Computed values

zinc-blende HgSe (F-43m); r²SCAN0; lattice constant a: 6.137 Å [expt.: a = 6.084 Å (cubic)]
Pd2HfIn (Fm-3m); LAK; lattice constant a: 6.657 Å [expt.: a = 6.534 Å (polycrystal, powder X-ray diffraction)]